{"formula": "LiCaYN2", "sg": "P3m1", "xc": "r²SCAN+rVV10", "static dielectric constant": 15.1}
{"formula": "2H-gallium arsenide", "xc": "r²SCAN+rVV10", "volume [Å³ per atom]": 22.5, "lab value": "GaAs (F-43m): volume 22.59 Å³/atom (diffraction)"}
{"formula": "Na2LiAuTe2", "sg": "Ibam", "xc": "DFT (r2SCAN)", "calculated least direct gap [eV]": 2.75}
{"formula": "BaMg2PdH8", "sg": "P-3m1", "xc": "r²SCAN+rVV10", "volume [Å³ per atom]": 10.9}
{"formula": "orthorhombic zinc silicon nitride", "sg": "Pna21", "xc": "hybrid DFT (HSE06)", "calculated band gap [eV]": 4.86}
{"formula": "Na3NiGaSi", "sg": "P-3m1", "xc": "r²SCAN+rVV10, for the best-conducting or the mean polarisation", "energy of the lowest plasmon for the best-conducting or the mean polarisation [eV]": 10.85}
{"formula": "Li3Al", "sg": "Fm-3m", "xc": "anisotropic Eliashberg theory in PBEsol", "superconducting temperature by anisotropic Eliashberg theory [K]": 1.6}
{"formula": "RbY2AuTe4", "sg": "Cmcm", "xc": "hybrid DFT (HSE06)", "calculated band gap [eV]": 1.36}
{"formula": "RbK7ZnSn", "sg": "P3m1", "xc": "DFT (r2SCAN)", "phonon-limited resistivity at 300 K along the best direction in r2SCAN [μΩ cm]": 4.78, "ratio of the highest to the lowest resistivity by direction in r2SCAN": 20.76, "phonon-limited resistivity at 77 K by Ziman's formula in r2SCAN [μΩ cm]": 1.58, "rise of the phonon-limited resistivity with temperature at 300 K in r2SCAN [% per K]": 0.34, "Drude lifetime of the electrons at 300 K in r2SCAN [fs]": 69.3, "plasma energy in r2SCAN [eV]": 3.18}
{"formula": "KBaCu2P2", "sg": "P-3m1", "xc": "anisotropic Eliashberg theory in PBEsol", "superconducting temperature by anisotropic Eliashberg theory [K]": 0.0}
{"formula": "bromide of Millon's base (Hg2NBr)", "xc": "r²SCAN+rVV10", "lowest optical vibration at Γ [cm⁻¹]": 11, "highest vibration at Γ, with the longitudinal shift [cm⁻¹]": 734, "mean frequency of the polar vibrations [cm⁻¹]": 35}
{"formula": "HClO (hypochlorous acid)", "sg": "Cmc21", "xc": "r²SCAN+rVV10", "volume [Å³ per atom]": 14.6}